According to a thermal average over PBEsol's bands (fitted to HSE06's, with spin-orbit coupling), monoclinic Ag<sub>2</sub>GeS<sub>3</sub> (#9) has an electron conductivity mass m*<sub>c</sub> of 0.21 m_e.
According to r2SCAN+rVV10, cubic Ba<sub>4</sub>SiAs<sub>4</sub> (#218) has a V/N of 33 A^3/atom. When Ba4SiAs4 (P-43n) is measured, the volume is 32.73 Å³/atom (diffraction).
According to HSE06 hybrid DFT, witherite (BaCO3) (Pnma) (temperature: 300) has a lattice thermal conductivity along the c axis at 300 K (BTE, HSE06) of 2.10 W/mK. Measurements on BaCO3 (Pnma) find a thermal conductivity of 2.3 W/(m K) (polycrystal, 99% dense, 308 K, steady state).
According to r2SCAN+U, Ni2GaSbO6 (R3) has a bulk elastic modulus of 203 GPa.